DFT results

formula & symmetry & case & method & remark & result & measured \\
\hline
α-Fe & - & point defect N$_{i}^{0}$, 32-atom supercell & DFT-PBEsol & - & maximum displacement of a host atom from its unrelaxed position 0.330 Å & - \\
moissanite-6H (CSi) & - & point defect Sb$_{Si}$ (site 1 of 3), 16.7% Sb-doped & SCAN & - & total spin moment m$_s$ of the cell 1 μB; maximum atom-resolved spin moment 0.254 μB & - \\
O$_4$TiZr & #12 & (001) slab, 12.9 Å thick film & DFT-PBEsol & - & calculated min. direct gap 3.048 eV & bulk O4TiZr (alloy, Pbcn): band gap 3.65 eV (diffuse reflectance at room temperature) \\
CoOS & #156 & point defect V$_{S}^{0}$, 27-atom supercell & DFT-PBEsol & doubtful & density of states N(E) averaged over approximately E$_F$ ± 0.4 eV 0.900 states/eV per atom; spin polarization around the Fermi energy -14.05 % & - \\